Calculated properties

Compound  Space group  Case  Functional  Remark  Highest spin moment of any atom [μ_B]  expt.
CaCo4O8  R-3m, no. 166  -  GGA-PBE  -  0.431  -
Ca5Mn17Sn8  Amm2, no. 38  -  GGA-PBE  -  2.990  -
Cs2MnS2  Ibam, no. 72  -  GGA-PBEsol  not the ground state  4.187  -
CrGeTe3  -  two-dimensional structure, -2.4% biaxial strain in its plane  GGA-PBE  doubtful: the k-mesh, or the interpolation on it, may be too coarse  2.883  -
VCuCl2F  C2/m  at 6 GPa  WC+U  -  2.284  -
VOTe  Cmmm, no. 65  -  GGA-PBE  doubtful  1.481  -
AgAuCrO3  C2/c, no. 15  -  r²SCAN  -  2.760  -
FePS4  -  sheet, on the lattice of NiPS4  r2SCAN+rVV10  -  1.019  -
Ni3Al2TiO8  Pmc21, no. 26  -  PBE+U  -  1.780  -
BaFe2P2Br2  C2/m, no. 12  -  PBEsol+U  -  2.634  -
Ba2CoReO6  Fm-3m  -  GGA-PBE  -  2.336  -
Hf2ZrMoO8  Amm2, no. 38  -  r2SCANh  -  1.784  -
LiCrO2  C2/m  -  rev-vdW-DF2  -  2.631  LiCrO2 (R-3m): ordered moment = 2.68 μB (for Cr, neutron diffraction)
CaV4O8  R-3m, no. 166  -  GGA-PBEsol  -  0.963  -
CaCeFe2O6  R32, no. 155  at 4 GPa  GGA-PBEsol  -  2.407  -
NiO  R-3m, no. 166  +5.4% shear strain between [1-100] and [0001]  vdW-DF  -  1.315  unstrained NiO (rhombohedral, R-3m): ordered moment = 2 μB (for Ni, neutron diffraction)
NiCrO3  R3, no. 146  -  PBE+U  -  2.751  -
CsZnCoF6  Imma  -  PBE+U  -  3.250  -
Cs2VO3F  Pnma, no. 62  -  r²SCAN  -  0.000  -
MoTa2VO8  Cm, no. 8  -  r²SCAN  -  1.630  -
Cu4CrF7  R3m, no. 160  -  r²SCAN  -  2.940  -
CdMnTe2  Cm, no. 8  +2.25% shear strain between [100] and [010]  rSCAN  -  4.213  -
BaFeSiO4  Pnma, no. 62  -  PBE+U  -  3.740  -
Mn2SeO5  C2/m, no. 12  -  PBE+U  -  4.590  -